At the GGA-PBEsol level, CoPd3Cu2Sn6 in P-3m1 (on the lattice of CoAg3Cu2Sn6) shows a DOS near E_F (about ±0.4 eV) of 0.544 states/eV per atom.
According to GGA-PBEsol, Al2BP3 in I-4m2 has an a of 3.592 Å, a unit-cell parameter c of 16.03 Å, a theoretical density of 2.533 g/cc and a ⟨d_NN⟩ of 2.200 Å.
According to MACE-MPA-0 (machine-learned potential), trigonal SnSi4C5 in P3m1, no. 156 has a shear modulus (VRH average) of 126.0 GPa, a Young's modulus (Voigt–Reuss–Hill average) of 310.4 GPa, an elastic tensor component C11 of 379.4 GPa, an elastic tensor component C12 of 102.5 GPa, an elastic tensor component C13 of 81.80 GPa and an elastic tensor component C33 of 450.1 GPa.
According to GGA-PBE, YP in P63/mmc has a calculated VBM–CBM gap of 0.00 eV. As measured, YP (Fm-3m) has a band gap of 1.0 eV.
According to PET-OMat-S (machine-learned potential), CoCuSnBi in P3m1 has a shear modulus (VRH average) of 34.92 GPa, a Young's modulus (Voigt–Reuss–Hill average) of 91.62 GPa, an elastic tensor component C11 of 122.7 GPa, an elastic tensor component C12 of 69.86 GPa, an elastic tensor component C13 of 53.62 GPa and an elastic tensor component C33 of 130.8 GPa.
At the SevenNet-0 (machine-learned potential) level, tetragonal YMoSi in P4/nmm, no. 129 (remark: without LO-TO splitting) shows a top zone-centre optical mode of 269 cm-1.
At the PET-MAD-S 1.6 (machine-learned potential) level, tetragonal TaWO4 in I-4m2, no. 119 (remark: without LO-TO splitting) shows a top zone-centre optical mode of 630 cm-1.
At the GGA-PBEsol level, cubic ZrNbF6 in Fm-3m, no. 225 (under biaxial strain of +1.5% in the (001) plane) shows a DOS near E_F (about ±0.2 eV) of 1.027 states/eV per atom, an E(ε) − E(0) of 6.028 meV/atom and an average in-plane stress (tensile positive) of 3.889 GPa.
According to LDA, tetragonal PbCd4S4Se in I-4m2, no. 119 (under biaxial strain of +3% in the (100) plane) has a mean atomic volume of 27.2 Å3/atom.
According to BLYP, rhombohedral SrTiO3 (STO) in R3m, no. 160 has a mean atomic volume of 12.8 Å3/atom. When SrTiO3 (Pm-3m) is measured, the volume is 11.91 Å³/atom (diffraction).
According to PET-OMat-S (machine-learned potential), rhombohedral AgSbS2 (silver antimony sulfide) in R3m, no. 160 has a ΔH_f of -0.14 eV/atom. Experiment gives AgSbS2 (phase not stated) a formation enthalpy of -103 kJ/mol (298 K, EMF).
At the GGA-PBE level, 3R-ScCuO2 (+2.25% shear deformation between [11-20] and [1-100]) (remark: doubtful) shows a harmonic average of the effective mass of holes over crystal directions of 0.908 m0.